1. rock salt BaSe: GW (G₀W₀@PBE) calculated electronic band gap 3.04 eV; vs measured: band gap 3.6 eV
2. Sc<sub>2</sub>Bi<sub>2</sub>Se<sub>3</sub>Te<sub>3</sub> [Cm]: HSE03 calculated electronic band gap 0.67 eV
3. Pd<sub>2</sub>CaAs<sub>2</sub> [I4/mmm], on the lattice of LaPd2As2: PBEsol calculated electronic band gap 0.00 eV; vs measured: unstrained Pd2CaAs2 (ThCr2Si2 type, collapsed tetragonal, I4/mmm): band gap 0 eV (a metal, no gap)
4. Al<sub>4</sub>Co [I4/m]: revTPSS calculated electronic band gap 0.00 eV
5. cubic NaTaO3 [Pm-3m]: HSE06 calculated electronic band gap 3.83 eV; vs measured: NaTaO3 (perovskite, Pnma): band gap 4.0 eV (powder, diffuse reflectance)
6. VTaO<sub>5</sub> [Pmc2<sub>1</sub>]: LDA calculated electronic band gap 0.81 eV
7. W6Ag [Fmmm], +1.6% biaxial strain in the (100) plane, other dimensions held: PBE calculated electronic band gap 0.00 eV
8. RuCoNiGe6 [C2]: LAK calculated electronic band gap 0.00 eV
9. Al<sub>3</sub>PAs<sub>2</sub> [Imm2]: r2SCAN0 calculated electronic band gap 2.98 eV
10. GeSc<sub>4</sub>Te<sub>7</sub> [P-3m1]: LDA calculated electronic band gap 0.35 eV
11. alpha-HGaO<sub>2</sub> [Pnma]: HSE06 calculated electronic band gap 5.04 eV; vs measured: HGaO2 (α, Pnma): optical gap 5.27 eV (direct allowed transition, sol-gel dip-coated film on quartz, UV-VIS absorption)
12. Ge2SSe [Pmn21], -1% biaxial strain in the (010) plane: PBE0@PBE calculated electronic band gap 1.71 eV; vs measured: unstrained Ge2SSe (alloy, Pnma): band gap 1.28 eV (optical absorption)
13. In<sub>3</sub>B<sub>5</sub>N<sub>8</sub> [Pmm2]: LDA calculated electronic band gap 0.70 eV
14. Al<sub>2</sub>PbO<sub>4</sub> [Ama2]: PBEsol calculated electronic band gap 3.91 eV
15. H2HgSiO4 [Pmc21]: HSE06@PBE calculated electronic band gap 2.32 eV
16. C2/c FeSiO<sub>3</sub> clinopyroxene, no spin: PBEsol calculated electronic band gap 0.00 eV